We ran DFT (r2SCAN) on Ca₄Ta₂O₉ [No. 165] and found that its cell volume per atom is 13 Å^3/atom.

When ilmenite-type MgTiO₃ is calculated with optB86b-vdW, the cell volume per atom is 10 Å^3/atom. As measured, it has a volume of 10.25 Å³/atom (diffraction).

We ran DFT (r2SCAN) on TiV₂O₇ [No. 205] and found that its cell volume per atom is 16 Å^3/atom.

We ran DFT (PBEsol) on Y₄BS₃ [No. 65] and found that its cell volume per atom is 20 Å^3/atom.